Crystal	Symmetry	lab value	Functional	Result
β-Ge3N4	P63/m	a = 8.028, c = 3.077 Å (β)	DFT-PBEsol	lattice constant a 8.057 Å; lattice parameter c 3.084 Å
Hf3Ge2	P4/mbm	a = 7.06, c = 3.72 Å (U3Si2 type)	DFT-r2SCAN	lattice constant a 7.118 Å; lattice parameter c 3.706 Å
Be4Si2O7(OH)2	Cmc21	a = 8.713, b = 15.268, c = 4.568 Å (diffraction, on the paper's own axes)	r2SCANh	lattice constant a 8.687 Å; b 15.203 Å; lattice parameter c 4.555 Å
TiBi$_{12}$O$_{20}$	I23	a = 10.176 Å (γ, bcc sillenite)	revPBE	lattice constant a 10.482 Å
langasite-type TaGa$_3$Sr$_3$Si$_2$O$_{14}$	-	a = 8.293, c = 5.077 Å (single crystal, single-crystal X-ray diffraction)	PBE+D3	lattice constant a 8.331 Å; lattice parameter c 5.096 Å
barium hexaferrite (Fe$_{12}$BaO$_{19}$)	-	a = 5.88, c = 23.2 Å (magnetoplumbite (M type), 298 K)	DFT-r2SCAN	lattice constant a 5.873 Å; lattice parameter c 23.120 Å
o-FeLuO$_3$	-	a = 5.547, b = 7.565, c = 5.213 Å (diffraction, on the paper's own axes)	B3LYP	lattice constant a 5.583 Å; b 7.669 Å; lattice parameter c 5.253 Å
rock-salt NiO	-	a = 4.177 Å (rock-salt)	optB88-vdW	lattice constant a 4.183 Å
NiLu	Pnma	-	HSEsol	lattice constant a 6.745 Å; b 4.063 Å; lattice parameter c 5.300 Å
InAgTe$_2$	I$\bar{4}$2d	a = 6.42, c = 12.59 Å (chalcopyrite, 298 K)	AM05	lattice constant a 6.446 Å; lattice parameter c 12.852 Å
NiLaC$_2$	Amm2	a = 3.957, b = 4.561, c = 6.199 Å (orthorhombic CeNiC2 type, 300 K, neutron powder diffraction, on the paper's own axes)	BLYP	lattice constant a 4.079 Å; b 4.612 Å; lattice parameter c 6.267 Å
InCl$_3$	C2/m	a = 6.415, b = 11.09, c = 6.292 Å (229.99 K, X-ray diffraction, on the paper's own axes)	DFT-PBE	lattice constant a 6.586 Å; b 11.403 Å; lattice parameter c 7.156 Å; unit-cell angle β 106.83 °
EuZn2P2	P-3m1, No. 164	a = 4.087 Å (trigonal CaAl2Si2-type, experimental lattice parameter from earlier work)	vdW-DF-cx	lattice constant a 4.039 Å; lattice parameter c 6.753 Å
filled skutterudite Ru$_4$CeSb$_{12}$	-	a = 9.266 Å (X-ray diffraction)	DFT-r2SCAN	lattice constant a 9.327 Å
BaB$_6$	Pm$\bar{3}$m	a = 4.271 Å (CaB6 type, 300 K, X-ray diffraction)	DFT (LDA)	lattice constant a 4.207 Å
FeGe2	I4/mcm	a = 5.899 Å (CuAl2 type)	DFT-PBEsol	lattice constant a 5.822 Å; lattice parameter c 4.876 Å
vacancy-ordered double perovskite Cs$_2$TeI$_6$	-	a = 11.72 Å (cubic)	DFT-PBEsol	lattice constant a 11.605 Å
rock-salt NaF	Fm-3m	a = 4.619 Å (villiaumite)	RPBE	lattice constant a 4.819 Å
fluorite-type SrCl$_2$	Fm$\bar{3}$m	a = 6.99 Å (CaF2 type)	revPBE	lattice constant a 7.147 Å
Fe3Al	Fm-3m	a = 5.812 Å (cubic)	revPBE+D3	lattice constant a 5.669 Å
Cs2SO4	Pnma	a = 8.239, b = 6.256, c = 10.937 Å (diffraction, on the paper's own axes)	LAK	lattice constant a 8.211 Å; b 6.262 Å; lattice parameter c 10.955 Å
MoLi$_2$O$_4$	R$\bar{3}$	a = 14.24 Å	MS2	lattice constant a 14.299 Å; lattice parameter c 9.521 Å
CuBaTeF	P4/nmm	a = 4.43, c = 9.371 Å (cell quoted from ICSD entry 245624)	revPBE	lattice constant a 4.484 Å; lattice parameter c 9.668 Å
Na$_3$Li(SO$_4$)$_2$·6H$_2$O	R3c	a = 8.44, c = 30.19 Å	DFT (LDA)	lattice constant a 8.187 Å; lattice parameter c 29.252 Å
GdC$_2$	I4/mmm	a = 3.72, c = 6.27 Å (CaC2 type)	DFT-r2SCAN	lattice constant a 3.739 Å; lattice parameter c 6.275 Å
α-FeP$_4$	-	-	DFT-r2SCAN	lattice constant a 4.615 Å; b 13.641 Å; lattice parameter c 6.997 Å; unit-cell angle β 101.57 °
HgF	I4/mmm	a = 3.66, c = 10.9 Å (calomel type (D3_1))	revPBE+D3	lattice constant a 3.792 Å; lattice parameter c 10.942 Å
D022 Al$_3$Nb	-	a = 3.844, c = 8.605 Å (D022)	rev-vdW-DF2	lattice constant a 3.840 Å; lattice parameter c 8.613 Å
SnPtHf	F$\bar{4}$3m	a = 6.31 Å (diffraction)	HSEsol	lattice constant a 6.291 Å
rutile NiF$_2$	-	a = 4.65, c = 3.08 Å (rutile)	BLYP	lattice constant a 4.764 Å; lattice parameter c 3.126 Å
L12 AlZr$_3$	-	a = 4.37 Å (L1_2)	HSE06+D3	lattice constant a 4.287 Å
layered LiCoO2	R-3m	a = 2.816, c = 14.053 Å (layered rhombohedral, hexagonal setting, powder XRD)	r2SCAN+D4	lattice constant a 2.803 Å; lattice parameter c 13.880 Å